Computed values

According to BLYP, trigonal Se$_3$Te$_5$V$_2$W$_2$ [No. 156] (remark: doubtful: it includes the strain energy of another functional's geometry) has an E$_f$ of -0.2 eV/atom.

At the SevenNet-0 (machine-learned potential) level, monoclinic CuPb$_3$Se$_2$Te$_2$ [No. 6] shows an E$_f$ of -0.3 eV/atom.

According to DFT-PBEsol, hexagonal AlCCrNb [No. 186] has an E$_f$ of -0.4 eV/atom.

At the PET-MAD-S 1.6 (machine-learned potential) level, cubic lithium tetrathioantimonate [No. 217] shows an E$_f$ of -0.9 eV/atom.

According to MACE-MPA-0 (machine-learned potential), cubic In$_3$Mg [No. 221] has an E$_f$ of 0.0 eV/atom.

According to PW91, orthorhombic Al$_4$TaTi [No. 38] (remark: doubtful: it includes the strain energy of another functional's geometry) has an E$_f$ of -0.3 eV/atom.

At the DFT-PBE level, tetragonal F$_2$HSc [No. 123] shows an E$_f$ of -2.7 eV/atom.

According to DFT-PBE, Sr2OBr2 [Cmmm] (remark: doubtful: it includes the strain energy of another functional's geometry) has an E$_f$ of -2.3 eV/atom.

According to MACE-MPA-0 (machine-learned potential), trigonal Mg$_2$SSe [No. 156] has an E$_f$ of -1.3 eV/atom.

At the DFT-PBEsol level, ZrSiC2 [P4/mmm] shows an E$_f$ of 0.2 eV/atom.

According to DFT-PBE, a 2D slab of Sb$_2$SeTe$_2$ has an E$_f$ of -0.2 eV/atom.

At the AM05 level, hexagonal NaSb [No. 194] (remark: doubtful: it includes the strain energy of another functional's geometry) shows an E$_f$ of 0.4 eV/atom. Experiment gives NaSb (P21/c) a formation enthalpy of -64 kJ/mol, or -0.33 eV/atom (298 K, thermochemical tables).